## KFeMo2O8 in P-3m1, (10-10) surface, 14.8 Å film
r²SCAN+rVV10 results
maximum local spin moment: 4.084 μ_B

## rhombohedral RuCoNi2(10-10) surface in No. 166, 5.1 Å thick film
r²SCAN results
total magnetic moment per atom: 1.03 Bohr magnetons per atom

## holmium(III) phosphate, (110) slab, roughly 10 Å in thickness, outermost O sites occupied by S
PBEsol results
maximum local spin moment: 3.735 μ_B

## tetragonal Cu3InSe4(100) surface in No. 121, 14.0 Å thick film
LDA results
calculated band gap: 0.00 eV

## SrRh2O6 in P-31m, (11-20) surface, 5.2 Å film
r²SCAN+D3(BJ)-ATM results
remark: doubtful: it includes the strain energy of another functional's geometry
surface energy per unit area: 1.09 J m-2

## orthorhombic In4PAsSb2 in No. 38, Te dopant on an As site, sublattice concentration 1/4
r²SCAN results
unit-cell edge length a: 4.503 Å
unit-cell edge length b: 8.943 Å
length of lattice vector c: 12.60 Å
avg. dopant–NN distance (4 neighbors): 2.944 Å
change in cell volume per atom: 2.238 %

## monoclinic Zr7C2N5 in No. 12, neutral H interstitial, supercell of 42 atoms
LDA results
electronic density of states near the Fermi level (within about 0.4 eV): 0.286 states/eV per atom

## zinc-blende InAs in F-43m, P substituting for As, 1 in 16
PBEsol results
calculated energy of the lowest unoccupied state relative to the highest occupied state: 0.000 eV

## chalcopyrite zinc tin diarsenide, Re dopant on a Sn site, sublattice concentration 1/8
r²SCAN results
unit-cell edge length a: 5.847 Å
length of lattice vector c: 11.67 Å
avg. dopant–NN distance (4 neighbors): 2.399 Å
change in cell volume per atom: -1.458 %

## orthorhombic Al5AsSb4(100) surface in No. 44, 8.6 Å thick film
MS-PBEl results
calculated band gap: 1.05 eV

## monoclinic HfGe2SiO8 in No. 6, neutral vacant Si site, pure-element reservoirs, 48-atom supercell
SevenNet-l3i5 (machine-learned potential) results
energy of formation: 12.48 eV

## X2 phase yttrium monosilicate
optB88-vdW results
calculated widest DOS gap near the Fermi level EF: 4.962 eV
calculated energy of the lowest unoccupied state relative to the highest occupied state: 4.962 eV
experimental value: optical gap 6.69 eV (8 K)